## rhombohedral Ca₃Ag₂Al₇(0001) (space group #166)
DFT (r2SCAN) results
work function: 2.9 eV

## MgInSbTe (space group I212121)
r2SCAN+rVV10 results
volume: 34 Å³ per atom

## hexagonal DyPdIn (space group #189)
DFT (r2SCAN) results
remark: 4f moments left out
magnetic moment: 0.0 μB per atom

## tetragonal MgZn₂BeTe₄ (space group #121)
HSE06 with spin-orbit coupling where it matters, averaged at 300 K, over all directions results
mean hole mass in HSE06: 0.53 mₑ

## YZr2N (space group Cmmm), (021) surface
DFT (r2SCAN) results
surface energy: 1.6 J/m²

## Sm2MgSiO6 (space group P21/c)
DFT (r2SCAN) results
remark: 4f levels left out
change of the gap with temperature near 300 K at a fixed lattice, with r2SCAN's phonons: -0.748 meV/K

## monoclinic Sr₄Ni₃O₁₀ (space group #14)
DFT (r2SCAN) results
formation energy: -2.0 eV per atom

## Ru2B (space group P-6m2), (0001) surface
DFT (r2SCAN) results
surface energy: 2.8 J/m²

## cubic Ba₄Sb₆O₁₉ (space group #201)
DFT (r2SCAN) results
volume: 15 Å³ per atom

## triclinic Ta₃VSb₁₂O₃₂ (space group #1)
DFT (r2SCAN) results
electronic permittivity by r2SCAN: 5.37

## monoclinic InAl₄N₅ (space group #4)
DFT (r2SCAN) results
calculated least direct gap: 3.43 eV
measured: Al0.8In0.2N (alloy, P63mc): band gap = 4.24 eV (film, along c, 300 K, spectroscopic ellipsometry)

## cubic LiTi₄S₈ (space group #216)
DFT (PBEsol) results
magnetic moment: 0.0 μB per atom

## cubic Rb₂NaGdH₆ (space group #225)
hybrid DFT (HSE06) results
calculated band gap: 3.6 eV

## tetragonal SnGe₄Si₅(210) (space group #82)
DFT (r2SCAN) results
surface energy: 1.3 J/m²

## monoclinic Ca₄Zr₃W₄C₈ (space group #12)
DFT (r2SCAN) results
remark: the magnetic order is undecided
magnetic moment: 0.1 μB per atom

## orthorhombic Ni₅PtN₂ (space group #65)
DFT (r2SCAN) results
volume: 10 Å³ per atom

## andalusite (Al₂SiO₅), Clᵢ center
r2SCAN, against HSE06's band edges results
defect's donor level, below the conduction-band bottom: 5.80 eV

## Mg3TeSe2 (space group Cc), (010) surface
r2SCAN+rVV10 results
ionization energy: 6.3 eV

## orthorhombic AgZn₂InS₄ (space group #31)
hybrid DFT (HSE06) results
calculated band gap: 2.3 eV
measured: Ag0.5In0.5ZnS2 (alloy): optical gap = 1.95 eV (solid solution of ZnS and AgInS2)

## cubic K₈Mg₇RuF₂₄ (space group #221)
r2SCAN+rVV10 results
calculated band gap: 2.7 eV

## trigonal Ce₃C₂N (space group #164)
DFT (r2SCAN) results
remark: the magnetic order is undecided
largest atomic moment: 0.19 μB
magnetisation: 0.00 T
size of the spin polarisation at Fermi level: 0.00 %
lead of parallel spins over the best other order: -0.6 meV per magnetic atom

## Ta2MnCo5B2 (space group P4/mbm)
DFT (r2SCAN) results
largest atomic moment: 3.30 μB
magnetisation: 0.85 T
size of the spin polarisation at Fermi level: 78 %
lead of parallel spins over the best other order: 38 meV per magnetic atom

## monoclinic CaMg₃Ni₂H₈ (space group #15)
DFT (r2SCAN) results
bulk modulus: 47 GPa

## tetragonal Fe₅Si₂B (space group #140)
DFT (r2SCAN) results
density: 6.85 g/cm³
energy above competing phases: 45 meV/atom
cohesive energy: 5.08 eV/atom
states at Fermi level: 0.71 per eV per atom

## cubic HfTaOs₂(331) (space group #225)
r2SCAN+rVV10 results
surface energy: 2.8 J/m²

## monoclinic TeSe₂(100) (space group #5)
r2SCAN+rVV10 results
surface energy: 0.2 J/m²

## HfTiCN (space group R-3m), (01-18) surface
DFT (r2SCAN) results
remark: on (01−18), N next to Hf, H to C
energy of NH3's fragments side by side in r2SCAN: -0.71 eV

## orthorhombic Ba₇RuBi₂ (space group #36)
r2SCAN+rVV10 results
density: 5.57 g/cm³
energy above competing phases: 100 meV/atom
cohesive energy: 3.25 eV/atom
states at Fermi level: 0.32 per eV per atom

## triclinic Mg₂Hg₈SeS₉ (space group #1)
r2SCAN+rVV10 results
volume: 22 Å³ per atom

## orthorhombic HgZn₂GaAsSe₃ (space group #25)
r2SCAN+rVV10 results
bulk modulus: 65 GPa

## rhombohedral Zr₅Al₆C₉ (space group #166)
DFT (r2SCAN) results
bulk modulus: 203 GPa

## monoclinic GeIrO₄ (space group #10)
DFT (r2SCAN) results
shear modulus: 44 GPa
Young's modulus: 108 GPa